compound; space group; system; measured; functional; remark; cell volume per atom [Å³/atom]
TiCr2; Fd-3m; +0.5% uniaxial strain along [111]; unstrained TiCr2 (P63/mmc): volume = 14.05 Å³/atom (diffraction); GGA-PBEsol; -; 13.0
CaLaS2; P4/mmm; -; -; PET-MAD-S 1.6 (machine-learned potential); -; 24.6
CaCd2GaAl; C2; -; -; BEEF-vdW; -; 23.5
KAgC2; P4/mmm; -0.75% biaxial strain in the (110) plane; -; GGA-PBEsol; -; 23.2
BaPtNiAs2; I-4m2; -; -; HSE; -; 21.4
Ir3Ru; Imm2; -; -; GGA-PBEsol; -; 13.9
TiMoS2Te2; P3m1; -; -; SCAN+rVV10; -; 22.3
RbIF; I4/mmm; -; -; r²SCAN; -; 30.5
MgZn2S3; P3m1; -; -; LDA; -; 19.6
RbCdYBr3Cl3; P1; -; -; GGA-PBEsol; -; 34.3
BaZrN2; I-42d; -; -; optB86b-vdW; -; 19.1
Be2Zn4S2TeSe3; C2; -; -; r²SCAN; -; 20.6
YZrPtPd; F-43m; -; -; GGA-PBEsol; -; 19.3
ScAgSeTe; R-3m; -; -; r²SCAN; -; 24.9
Ag3Al; Imm2; -; -; EAM (force field); -; 17.0
GaSb3Se4Te2; R3m; -; -; rVV10; -; 28.6
Sc2RhZn; P4/mmm; -; -; r²SCAN-L; -; 17.6
Ru2HfGe2; I4/mmm; -; -; PET-OMat-S (machine-learned potential); -; 16.8
BaFeAsO6; P312; -; -; r²SCAN+rVV10; not the ground state; 13.3
Bi2P2Te4IBr3; Cm; -; -; HSE06+D3(BJ); -; 30.2
InAl2NAs2; Imm2; biaxially strained by -1.5% in the (100) plane; -; r²SCAN+SOC; -; 19.3
Sr2SnO4; Cmce; biaxially strained by -2% in the (100) plane; -; MACE-MPA-0+D3(BJ) (machine-learned potential); -; 14.7
Mg2GeO4; Cmc2_1; -; Mg2GeO4 (Fd-3m): volume = 10.01 Å³/atom (diffraction); rigid-ion Morse (force field); -; 9.6
YRuAl; P-62m; -; -; WC; -; 18.5